First-principles data

Formula  Space group  Case  lab value  Functional  Remark  Result
Fe4Ni  I4/m  -  -  EAM (force field)  -  C44 176.4 GPa; Voigt-Reuss-Hill Poisson ratio ν_VRH 0.324; longitudinal wave velocity of the polycrystalline aggregate 6.304 km s⁻¹; polycrystalline shear wave velocity 3.220 km s⁻¹; Debye temperature (elastic) 476.6 K
spinel MgGa2O4  Fd-3m  neutral Mg vacancy, simulation box of 28 atoms  -  PBE+D3(BJ)  -  total spin moment m_s of the cell 2 μB; largest on-site spin moment 0.477 μB
Ta  Im-3m  Nb substituting for Ta, 1 in 32  -  DFT (PBE)  doubtful: it includes the strain energy of another functional's geometry  energy of substitution 0.03 eV
SrIn2P2  P6_3/mmc  neutral Li at an interstitial site, 30-atom supercell, referenced to the pure elements  -  DFT (LDA)  doubtful: it includes the strain energy of another functional's geometry  E_form -0.21 eV
TiCoNiSi6  I4mm  -  -  DFT (PBE)  -  V/N 14.3 Å^3/atom
HfTiSi2 (010) surface  P2_1/m  slab thickness = 7.4 Å  -  DFT (PBE)  -  electronic DOS in a window of about ±0.2 eV centered on the Fermi energy 0.576 states/eV per atom
In2GaSb3  I-4m2  -  -  DFT (PBE)  -  lattice constant a 4.579 angstrom; c lattice constant 19.66 angstrom
rock-salt InP  Fm-3m  (001) surface, 8.2 Å film  InP (F-43m): surface energy = 0.86 J/m² ((110) face, fracture surface energy)  LDA (VWN)  doubtful: it includes the strain energy of another functional's geometry  surface energy per unit area 0.61 J m⁻²
MoP  P3m1  neutral Mo vacancy, phosphorus-rich, 36 atoms/cell  -  PET-OMat-S (machine-learned potential)  -  E_form 1.07 eV
Sr2HfTiO6  I4/m  -  -  DFT (LDA)  -  ΔH_f -3.67 eV/atom
NbS2  -  neutral Nb vacancy in a sheet, 36-atom cell  -  DFT (LDA)  -  thickness excluding van der Waals radii 3.060 angstrom; average outward breathing displacement of the defect's nearest neighbours -0.032 angstrom; maximum atomic displacement in the host lattice 0.111 angstrom
FeTaO4  C2/m  -  -  LAK  -  magnetic moment per atom 0.83 Bohr magnetons per atom
Ni2MnGa  I4/mmm  -  Ni2MnGa (L21, Fm-3m): saturation moment per atom = 1.04 μB (spontaneous magnetisation at 4.2 or 5 K)  DFT (PBEsol)  -  magnetic moment per atom 1.01 Bohr magnetons per atom
Ru5Pt  Pmmn  Ni incorporated on the Ru sublattice (next to 1 Pt and 11 Ru), doped with 5% nickel  -  optB88-vdW  -  electronic DOS in a window of about ±0.4 eV centered on the Fermi energy 1.021 states/eV per atom
AlInGa6P2As6  Cm  -  -  GFN1-xTB (tight binding)  -  arithmetic mean of the Voigt and Reuss shear moduli 27.98 GPa; modulus of elasticity (Hill average) 73.01 GPa; maximum phonon frequency at Γ (simulation cell) 366.6 cm⁻¹
InGa2P2As  Imm2  (100) surface, 4.0 Å film  -  DFT (PBE)  -  calculated direct band gap 1.841 eV
HfZr2TiS8  Amm2  2D slab, 1 monolayer  -  hybrid DFT (HSE06)  -  calculated direct band gap 2.107 eV
TaNbC  P3m1  -  -  DFT (r2SCAN)  -  lowest optical phonon frequency at Γ (imaginary shown as negative) 143.9 cm⁻¹
PtPdMg2  C2/m  (010) surface, 6.0 Å film  -  PET-MAD-S 1.6 (machine-learned potential)  -  surface energy per unit area 1.26 J m⁻²
GeSb2SeTe3  R3m  -  -  rev-vdW-DF2  -  lattice constant a 4.219 angstrom; c lattice constant 40.44 angstrom; mass density 6.217 g/cm³; average distance from each atom to its closest neighbor 2.944 angstrom; average interlayer distance d 13.48 angstrom
C  -  substitutional Si in a sheet, doped with 5.56% silicon  -  hybrid DFT (HSE06)  doubtful: the k-mesh, or the interpolation on it, may be too coarse  ionization potential 4.34 eV
CrSi2 (0001) surface  P6_422  slab thickness = 10.6 Å  -  DFT (r2SCAN)  doubtful: it includes the strain energy of another functional's geometry  surface energy per unit area 2.01 J m⁻²
Al3V3N8  Pm  neutral N vacancy (site 8 of 8), simulation box of 28 atoms  -  DFT (LDA)  -  total spin moment m_s of the cell 1 μB; largest on-site spin moment 0.501 μB
wurtzite MgTe (10-10) surface  P6_3mc  slab thickness = 7.9 Å  -  DFT (r2SCAN)  -  ionization potential 6.09 eV
CdZnTe2  P3m1  neutral O at an interstitial site, 36-atom supercell, referenced to the pure elements  -  SevenNet-0 (machine-learned potential)  -  E_form -0.35 eV
Sb4S3Te3  Cm  -  -  PBE+D3(BJ)  -  lattice constant a 19.25 angstrom; cell parameter along the b axis 4.073 angstrom; c lattice constant 7.041 angstrom; mass density 5.859 g/cm³; average distance from each atom to its closest neighbor 2.818 angstrom; lattice angle β of the conventional cell 97.39 degrees
CrMoN2  P3m1  neutral N vacancy (site 4 of 4), simulation box of 32 atoms  -  DFT (PBE)  -  electronic DOS in a window of about ±0.4 eV centered on the Fermi energy 0.550 states/eV per atom
ZnS  -  (10-10)-oriented film, about 13 Å thick, with selenium in place of the outermost sulfur  -  DFT (PBE)  -  average distance from each atom to its closest neighbor 2.348 angstrom; thickness excluding van der Waals radii 11.87 angstrom; nearest-neighbor distance between a substituted site and the rest of the film 2.342 angstrom
3R-NbSe2  -  2D slab, 1 monolayer  NbSe2 (P63/mmc): work function = 5.9 eV  DFT (r2SCAN)  -  work function 5.65 eV
Lu2Co5RuB4  Cmmm  -  -  DFT (PBEsol)  -  mass density 10.19 g/cm³; average distance from each atom to its closest neighbor 2.187 angstrom; lattice constant a 4.928 angstrom; cell parameter along the b axis 8.778 angstrom; c lattice constant 5.945 angstrom; mean separation ⟨d⟩ between cobalt and its 4 closest neighbors 2.056 angstrom
TiMnGa2  Pmmm  -  -  DFT (PBEsol)  -  V/N 14.1 Å^3/atom
ScTaMnCo  P4mm  -  -  DFT (PBEsol)  -  C13 94.73 GPa; C33 298.1 GPa; C44 58.44 GPa; Voigt-Reuss-Hill Poisson ratio ν_VRH 0.311; longitudinal wave velocity of the polycrystalline aggregate 5.297 km s⁻¹; polycrystalline shear wave velocity 2.776 km s⁻¹